First-principles data

cubic perovskite KMnF3 (Pm-3m) / vdW-DF3-opt2 / isotropic modulus of rigidity 29.3 GPa / isotropic Young's modulus 76.9 GPa / isotropic Poisson ratio ν 0.313 / c11 120 GPa / c12 42.8 GPa / c13 42.8 GPa [experimental value: shear modulus 30.96 GPa (perovskite, single crystal, 298 K, Hill average of single-crystal constants, ultrasonic pulse), Poisson's ratio 0.294 (cubic perovskite, 298 K, Hill average of single-crystal elastic constants, ultrasonic pulse), C11 114.6 GPa (cubic, single crystal, Brillouin scattering), C12 39.7 GPa (perovskite, 293 K, sound velocity)]
B2 TiOs (Pm-3m, No. 221) / r²SCAN-L / cell length a 3.090 Å [experimental value: a = 3.077 Å (B2)]
LaFe4Sb12 (Im-3) / rev-vdW-DF2 / cell length a 9.148 Å [experimental value: a = 9.148 Å (polycrystal, powder X-ray diffraction)]
AuCu3-type YPd3 / r2SCAN / V/N 17.3 Å3/atom [experimental value: volume 16.74 Å³/atom (diffraction)]
Cs (Im-3m, No. 229) / r²SCAN+rVV10 / cohesive energy per atom 0.78 eV atom⁻¹ [experimental value: cohesive energy 0.804 eV per atom (bcc)]
orthorhombic AgNbO3 (Pbcm, No. 57) / PBE / cell length a 5.645 Å / lattice constant b 5.714 Å / c 15.657 Å [experimental value: a = 5.546, b = 5.603, c = 15.636 Å (292 K, diffraction, on the paper's own axes)]
rock-salt VN (Fm-3m) / OFR2 / formation energy from the elements -1.18 eV atom⁻¹ [experimental value: formation enthalpy -220 kJ/mol]
Ti3AlC2 (P63/mmc) / vdW-DF3-opt2 (remark: without LO-TO splitting) / highest optical phonon frequency at Γ 665 cm⁻¹ [experimental value: highest zone-centre phonon 658 cm⁻¹ (Raman scattering)]
CeIr2 (Fd-3m) / vdW-DF2 / V/N 20.2 Å3/atom
defect chalcopyrite HgGa2S4 / rVV10 / calculated min. direct gap 1.35 eV [experimental value: smallest direct gap 2.84 eV (thiogallate, 300 K, optical)]
VOCl (Pmmn, No. 59) / RPBE (remark: it relaxed far from the starting structure) / formation energy from the elements -1.72 eV atom⁻¹ [experimental value: formation enthalpy -607 kJ/mol (298.15 K)]
CsCl-type ZrRu / PBEsol / V/N 16.9 Å3/atom [experimental value: volume 17.16 Å³/atom (diffraction)]
double perovskite Cs2NaFeCl6 / r²SCAN+U+rVV10, harmonic (remark: with Born charges and ε∞ in PBEsol+U) / maximum Gamma-point phonon wavenumber with the LO-TO correction 305 cm⁻¹
paratellurite (TeO2) / BEEF-vdW / formation energy from the elements -1.00 eV atom⁻¹ [experimental value: formation enthalpy -322.6 kJ/mol (298 K)]
rock-salt AgCl (Fm-3m, No. 225) / vdW-DF-cx / formation energy from the elements -0.49 eV atom⁻¹ [experimental value: formation enthalpy -127.1 kJ/mol (chlorargyrite, 298.15 K)]
θ-Fe4Al13 / r²SCANh / magnetic moment per atom 0.05 μB/atom
LaAl (Cmcm, No. 63) / PBEsol / cell length a 9.372 Å / lattice constant b 7.688 Å / c 5.653 Å
rock-salt YbAs / vdW-DF2 / bulk elastic modulus 50 GPa [experimental value: bulk modulus 85 GPa (295 K, synchrotron powder X-ray diffraction under pressure)]
Cs4Ge(P2Se6)2 (Pca21) / r2SCAN / cohesive energy per atom 3.10 eV atom⁻¹
Rb2CO3 (P2_1/c, No. 14) / HSE06 / cell length a 5.902 Å / lattice constant b 10.055 Å / c 7.620 Å / unit-cell angle β 96.01 degrees
PrH2 (Fm-3m, No. 225) / r2SCAN / V/N 14.3 Å3/atom [experimental value: volume 13.99 Å³/atom (diffraction)]
dwornikite (NiSO4·H2O) / HSEsol / cell length a 6.652 Å / lattice constant b 7.683 Å / c 7.348 Å / unit-cell angle β 116.63 degrees [experimental value: a = 6.829, b = 7.605, c = 7.463 Å (monoclinic kieserite type (alpha), single crystal, 293 K, C2/c setting, single-crystal XRD, on the paper's own axes)]
C15 NbCr2 (Fd-3m, No. 227) / optB88-vdW / formation energy from the elements -0.02 eV atom⁻¹ [experimental value: formation enthalpy -8.701 kJ/mol (drop solution calorimetry)]
wakefieldite (YVO4) / r²SCAN+D3 / electronic part of the relative permittivity (ε_el) 3.97